vdW-DF2 predicts that tetragonal CaZn$_{2}$Al$_{2}$ [I4/mmm] has a density of states within about 0.4 eV of the Fermi level of 0.356 states/eV per atom.
HSE06+D3(BJ) gives a P-on-S substitution (site 1 of 7) in triclinic Mo$_{2}$V$_{2}$S$_{7}$Se [P1] (1 in 14) a density of states within about 0.4 eV of the Fermi level of 0.226 states/eV per atom.
PBEsol gives a Si-on-Ga substitution in hexagonal BaZnGa [P$\bar{6}$m2] (1 in 8) a density of states within about 0.4 eV of the Fermi level of 0.803 states/eV per atom.
HSE06 predicts that hexagonal TaNbCN [P6$_{3}$mc] has a density of states within about 0.4 eV of the Fermi level of 0.255 states/eV per atom.
HSE06 predicts that a neutral Mo-on-Si antisite (10-fold site) in Mo3Si4 [I4/mmm] (35-atom cell) has a density of states within about 0.4 eV of the Fermi level of 0.234 states/eV per atom.
rev-vdW-DF2 gives a Se-on-Te substitution in triclinic Sn$_{3}$Te$_{2}$S$_{2}$ [P$\bar{1}$] (1 in 10) a density of states within about 0.4 eV of the Fermi level of 0.374 states/eV per atom.
PBEsol gives neutral antisite Mg on the Ga sublattice (site 1 of 3) in monoclinic MgGa$_{5}$ [C2/m] (36-atom cell) a density of states within about 0.4 eV of the Fermi level of 0.365 states/eV per atom.
r2SCAN+SOC predicts that a Nb-on-Mg substitution in AlB2-type MgB$_{2}$ (1 in 8) has a density of states within about 0.4 eV of the Fermi level of 0.259 states/eV per atom.
r2SCAN predicts that Cu substituting for Fe in Fe2MnSnN [P4/mmm] (1 in 12) has a density of states within about 0.4 eV of the Fermi level of 0.618 states/eV per atom, a spin polarisation near the Fermi level of -52.62 %, a net spin moment of the cell of 45.8 μB and a largest spin moment on one atom of 3.221 μB.
HSE06 gives a Pt-on-Au substitution (site 1 of 3) in rhombohedral AuSnSb [R3] (1 in 12) a density of states within about 0.4 eV of the Fermi level of 0.403 states/eV per atom.
r2SCAN gives a neutral Cu vacancy in ScCu4ZnAl2 [P4/mmm] (32-atom cell) a density of states within about 0.4 eV of the Fermi level of 0.348 states/eV per atom.
HISS gives monoclinic Au$_{4}$Ag$_{2}$Cd$_{3}$ [C2/m] a density of states within about 0.4 eV of the Fermi level of 0.230 states/eV per atom.
MS-PBEl predicts that Ti substituting for Hf in HfPd5Al [P4/mmm] (12.5% Ti) has a density of states within about 0.4 eV of the Fermi level of 0.235 states/eV per atom.
PBEsol predicts that a Cl-on-Te substitution (next to 2 Mn and 1 Ti) in a sheet of Ti$_{2}$MnTe$_{6}$ (1 in 18) has a density of states within about 0.4 eV of the Fermi level of 0.582 states/eV per atom, a spin polarisation near the Fermi level of -10.27 %, a net spin moment of the cell of 7.721 μB and a largest spin moment on one atom of 2.871 μB.
r2SCAN+SOC gives a Ta-on-W substitution in rhombohedral Nb$_{4}$W$_{2}$RuCu [R$\bar{3}$m] (1 in 8) a density of states within about 0.4 eV of the Fermi level of 0.560 states/eV per atom.
BEEF-vdW gives neutral antisite Rh on the Zn sublattice in rhombohedral Ca$_{2}$Rh$_{3}$Zn [R$\bar{3}$m] (24-atom cell) a density of states within about 0.4 eV of the Fermi level of 0.761 states/eV per atom.
r2SCAN predicts that neutral antisite Rh on the Al sublattice in tetragonal Rh$_{3}$Al [P4/mbm] (32-atom cell) has a density of states within about 0.4 eV of the Fermi level of 0.847 states/eV per atom.
r2SCAN gives WMoRu5Ag [Amm2] a density of states within about 0.4 eV of the Fermi level of 0.731 states/eV per atom.
optB88-vdW predicts that a C-on-B substitution in hR24-WB$_{3}$ (1 in 24) has a density of states within about 0.4 eV of the Fermi level of 0.133 states/eV per atom.
PBEsol gives HfRhAl [Pnma] a density of states within about 0.4 eV of the Fermi level of 0.504 states/eV per atom.
r2SCAN+rVV10 gives neutral antisite Co on the Au sublattice (next to 7 Al) in trigonal CoAu$_{3}$Al$_{6}$ [P3m1] (40-atom cell) a density of states within about 0.4 eV of the Fermi level of 0.211 states/eV per atom.
SG4 predicts that a neutral La-on-Cu antisite in La4CuZn [P4/mmm] (24-atom cell) has a density of states within about 0.4 eV of the Fermi level of 1.220 states/eV per atom.
HSE06 gives neutral Cu$_{Rh}$ (4-fold site) in B2 Cu1 Rh5 Sc2 [P4/mbm, no. 127] (40-site supercell) a density of states within about 0.4 eV of the Fermi level of 0.331 states/eV per atom.
r2SCAN gives a C-on-Si substitution in tetragonal Zr$_{2}$MoSi$_{2}$ [P4/mbm] (1 in 12) a density of states within about 0.4 eV of the Fermi level of 0.360 states/eV per atom.
r2SCAN gives MnSb2 [Pa-3] a density of states within about 0.4 eV of the Fermi level of 0.373 states/eV per atom, a spin polarisation near the Fermi level of 12.30 % and a largest spin moment on one atom of 3.663 μB. Experimentally, MnSb2 (Pnnm) has an ordered moment of 2.7 μB (for Mn, 4 K, powder neutron diffraction).
PBEsol predicts that an In-on-Al substitution (7-fold site) in rhombohedral Mg$_{2}$La$_{3}$Al$_{7}$ [R$\bar{3}$m] (1 in 28) has a density of states within about 0.4 eV of the Fermi level of 0.450 states/eV per atom.
r2SCAN gives tetragonal Sr$_{2}$Pd$_{4}$CuGa$_{3}$ [P$\bar{4}$m2] a density of states within about 0.4 eV of the Fermi level of 0.453 states/eV per atom.
rev-vdW-DF2 predicts that monoclinic Hf$_{10}$VSnSb$_{4}$ [C2] has a density of states within about 0.4 eV of the Fermi level of 0.809 states/eV per atom.
PBEsol+D3(BJ) gives an As-on-Ge substitution (next to 2 Ge and 2 Sn) in monoclinic SnGe [Cm] (1 in 18) a density of states within about 0.4 eV of the Fermi level of 0.152 states/eV per atom.
BEEF-vdW predicts that a Sn-on-Sb substitution in cubic Sr$_{4}$SbTe$_{3}$ [Pm$\bar{3}$m] (1 in 4) has a density of states within about 0.4 eV of the Fermi level of 0.528 states/eV per atom.
PBEsol predicts that a neutral Ga vacancy (13-fold site) in BaRhPd2Ga4 [R-3m] (32-atom cell) has a density of states within about 0.4 eV of the Fermi level of 0.442 states/eV per atom.
PBEsol gives hexagonal NiCu$_{15}$ [P$\bar{6}$m2] a density of states within about 0.4 eV of the Fermi level of 0.372 states/eV per atom.